DFT results

Ca2Ti2SnO8 [C2/m] (+1.5% uniaxial strain along [001]) was studied in DFT-r2SCAN, where its volume per atom equals 13.0 Å3/atom. Pb2Cd3S4Se [R3m] was studied in DFT-PBEsol, where its volume per atom equals 28.9 Å3/atom. In experiments on unstrained Zr3O (R-3c), the volume is 17.83 Å³/atom (diffraction). Within DFT-PBEsol, Zr3O [P6322] (+1.5% isotropic strain within the (11-20) plane) is found to have a volume per atom of 17.7 Å3/atom. Measurements on unstrained HfO2 (P21/c) find a volume of 11.53 Å³/atom (diffraction). Within DFT-PBEsol, cotunnite HfO2 [Pnma] (-3% biaxial strain in the (001) plane) is found to have a volume per atom of 9.3 Å3/atom. Within DFT-r2SCAN, WCu8 [I4/mmm] is found to have a volume per atom of 12.1 Å3/atom. Measurements on CH7N7O4 (Pc) at ambient pressure find a volume of 9.59 Å³/atom (293 K, diffraction). CH7N7O4 [Pc] (1 GPa) was studied in HSE06+D3(BJ), where its volume per atom equals 8.8 Å3/atom. As measured, C5FeO5 (C2/c) at ambient pressure has a volume of 16.01 Å³/atom (diffraction). C5FeO5 [C2/c] (at 4 GPa) was studied in rVV10, where its volume per atom equals 12.7 Å3/atom. Ni3In [P63/mmc] (spins alternating (0001) planes) was studied in OFR2, where its volume per atom equals 12.5 Å3/atom. GdC2 [C2/c] was studied in PET-OMat-S (machine-learned potential), where its volume per atom equals 14.7 Å3/atom. Within DFT-r2SCAN, MgZn5Se2Te4 [P3m1] (+1.2% isotropic strain within the (0001) plane) is found to have a volume per atom of 27.9 Å3/atom. Ga7AlTeSe7 [P3m1] (at 2 GPa) was studied in PET-OMAD-S+D3(BJ) (machine-learned potential), where its volume per atom equals 22.5 Å3/atom. Within DFT-PBEsol, V6Zn2N [P4/mmm] is found to have a volume per atom of 12.1 Å3/atom. Mn2FeCo4Ni5 [Pmm2] (+1.5% biaxial strain in the (001) plane) was studied in DFT-PBEsol, where its volume per atom equals 10.7 Å3/atom. RhRu4Ni3 [P2/m] was studied in DFT-PBEsol, where its volume per atom equals 12.4 Å3/atom. Within DFT-PBEsol, Sc3InS6 [Cmc21] is found to have a volume per atom of 19.9 Å3/atom. Within DFT-HSE06, Gd3AlO [P-4m2] (1.5 GPa) is found to have a volume per atom of 21.6 Å3/atom.